Computed values

Ho13Cr5Sb6O42 (space group P-1)
functional: r²SCAN+U
cell volume per atom: 12.1 Å3/atom

B2 nickel monoaluminide
functional: r2SCAN meta-GGA
cell volume per atom: 11.7 Å3/atom
experiment: volume 11.96 Å³/atom (diffraction)